DFT results

monoclinic K4AgAuSbAs in Cm, No. 8, (001) biaxial strain, ε∥ = +1.5%, ε⊥ = 0; DFT (PBEsol); mh* (harmonic average over directions): 1.333 m_0; E_strain: 2.099 meV/atom; mean in-plane normal stress in the tension-positive convention: 0.721 GPa
hexagonal ordered InGa0.5Al0.5S3 in P-6m2, No. 187; PBE+D4; ΔEf: -0.73 eV atom⁻¹
tetragonal BaSrOSe in P4/mmm, No. 123, under 2 GPa pressure; DFT (PBE); cell parameter a: 4.131 Å; c: 6.211 Å; density: 5.013 g/cm3; mean NN distance: 2.921 Å; distance from oxygen to the closest atom in its first coordination shell: 2.921 Å; d_max from O to its first coordination shell: 3.106 Å
rhombohedral Li4TaCo3O8 in R-3m, No. 166; DFT (r2SCAN); largest on-site spin moment: 2.793 μB
w-BN, biaxially strained by +1.6% in the (10-10) plane; PBE+D3(BJ); average ε∞: 4.583 [measured: unstrained BN (F-43m): electronic permittivity 4.5]
C5Si in P3m1; PBE0; calculated lowest direct bandgap: 5.076 eV
rhombohedral ordered Mg0.5Cd0.5HfO3 in R3, No. 146, +2.25% shear, axes [0001] and [11-20]; DFT (PBEsol); mean NN distance: 2.050 Å; distance from hafnium to the closest atom in its first coordination shell: 2.025 Å; d_max from Hf to its first coordination shell: 2.153 Å
trigonal SnSi2CGe2 in P3m1, No. 156, biaxially strained by -2% in the (0001) plane; r2SCAN+SOC; average volume per atom: 18.8 Å3/atom
Sc2GaAlO6 in R3, at 5 GPa; DFT (PBE); calculated lowest direct bandgap: 4.965 eV
tetragonal V3PdCu3Zn in P4mm, No. 99; PET-MAD-S 1.6 (machine-learned potential); ΔEf: -0.04 eV atom⁻¹
rhombohedral SiC4 in R3m, No. 160, biaxially strained by +2% in the (0001) plane; MEAM (force field); average volume per atom: 7.4 Å3/atom
Cu2Sc2S3Se in C2, -3% uniaxial strain along [100]; DFT (LDA); calculated band gap: 1.08 eV